According to r2SCAN meta-GGA, Ba4CuPt2Sb4Zn in Imm2 (remark: without LO-TO splitting) has a highest-frequency Γ mode without LO–TO splitting of 182 1/cm. According to SevenNet-l3i5 (machine-learned potential), CdAl2O4 (cadmium aluminum oxide) in P-42m (remark: without LO-TO splitting) has a highest-frequency Γ mode without LO–TO splitting of 700 1/cm. According to r2SCAN meta-GGA, C5Si4Sn in P3m1 (remark: without LO-TO splitting) has a highest-frequency Γ mode without LO–TO splitting of 937 1/cm. At the r2SCAN meta-GGA level, Sr2Mg2HfScAu4 in C222 (on the lattice of Sr2Mg2HfScPt4) (remark: without LO-TO splitting) shows a highest-frequency Γ mode without LO–TO splitting of 306 1/cm. According to PET-OMAD-S (machine-learned potential), B5InSb6 in P3m1 (remark: without LO-TO splitting) has a highest-frequency Γ mode without LO–TO splitting of 601 1/cm. According to DFT (PBEsol), AlAs3Ga4P2 in R3m ((0001)-plane biaxial strain: +3%) (remark: without LO-TO splitting) has a highest-frequency Γ mode without LO–TO splitting of 386 1/cm. At the DFT (PBEsol) level, In2Li2SSe4Zn in Cm (remark: without LO-TO splitting) shows a highest-frequency Γ mode without LO–TO splitting of 395 1/cm. According to HSE06 hybrid DFT, CsGeO6I in P312 (remark: without LO-TO splitting) has a highest-frequency Γ mode without LO–TO splitting of 734 1/cm. At the HISS+SOC level, K2O4PbZn in P2/m (remark: without LO-TO splitting) shows a highest-frequency Γ mode without LO–TO splitting of 568 1/cm. At the MACE-MPA-0 (machine-learned potential) level, NbPtCu4 in F-43m (remark: without LO-TO splitting) shows a highest-frequency Γ mode without LO–TO splitting of 321 1/cm. According to r2SCAN meta-GGA, B4P3Sb in Amm2 (ε_[001] = -0.75%, uniaxial) (remark: without LO-TO splitting) has a highest-frequency Γ mode without LO–TO splitting of 792 1/cm. At the r2SCAN meta-GGA level, Bi2O6SrZr in R3 (external pressure of 8 GPa) (remark: without LO-TO splitting) shows a highest-frequency Γ mode without LO–TO splitting of 650 1/cm. According to rVV10, NiO2 (nickel(IV) oxide) in P63mc ((0001)-plane biaxial strain: -0.75%) (remark: doubtful: it relaxed to a cell whose proportions differ from the given one's by over 8%; without LO-TO splitting) has a highest-frequency Γ mode without LO–TO splitting of 637 1/cm. According to DFT (PBEsol), CaMg6Sc in P-6m2 (remark: without LO-TO splitting) has a highest-frequency Γ mode without LO–TO splitting of 254 1/cm. According to r2SCAN+rVV10, Bi2GeS2Te2 in R3m (remark: without LO-TO splitting) has a highest-frequency Γ mode without LO–TO splitting of 243 1/cm. According to SevenNet-0 (machine-learned potential), As2NbSi2Ti in P4mm (remark: without LO-TO splitting) has a highest-frequency Γ mode without LO–TO splitting of 338 1/cm. According to MACE-MPA-0 (machine-learned potential), FeNiPt2 in P4/mmm (-2.25% [001] uniaxial strain, lateral dimensions fixed) (remark: without LO-TO splitting) has a highest-frequency Γ mode without LO–TO splitting of 225 1/cm. At the DFT (PBEsol) level, Cl6GeK2Sr in R3 (remark: without LO-TO splitting) shows a highest-frequency Γ mode without LO–TO splitting of 243 1/cm. At the MACE-MPA-0 (machine-learned potential) level, CsHO in Cmc21 (-3% biaxial strain in the (001) plane) (remark: without LO-TO splitting) shows a highest-frequency Γ mode without LO–TO splitting of 3530 1/cm. As measured, CuGaS2 (chalcopyrite, I-42d) has a highest zone-centre phonon of 372 cm⁻¹ (Raman spectroscopy). At the DFT (PBEsol) level, CuGaS2 (copper gallium disulfide) in R-3m (remark: without LO-TO splitting) shows a highest-frequency Γ mode without LO–TO splitting of 435 1/cm. At the r2SCAN meta-GGA level, gamma-GeN4Si2 (external pressure of 5 GPa) (remark: without LO-TO splitting) shows a highest-frequency Γ mode without LO–TO splitting of 977 1/cm. At the DFT (PBEsol) level, B2CaO6Si in R-3 ((11-20)-plane biaxial strain: -1%) (remark: without LO-TO splitting) shows a highest-frequency Γ mode without LO–TO splitting of 1261 1/cm. At the r2SCAN meta-GGA level, Cd2Be2S3Se in Amm2 (remark: without LO-TO splitting) shows a highest-frequency Γ mode without LO–TO splitting of 526 1/cm. According to DFT (PBEsol), ScTa3Zr2 in P-62m (remark: without LO-TO splitting) has a highest-frequency Γ mode without LO–TO splitting of 239 1/cm.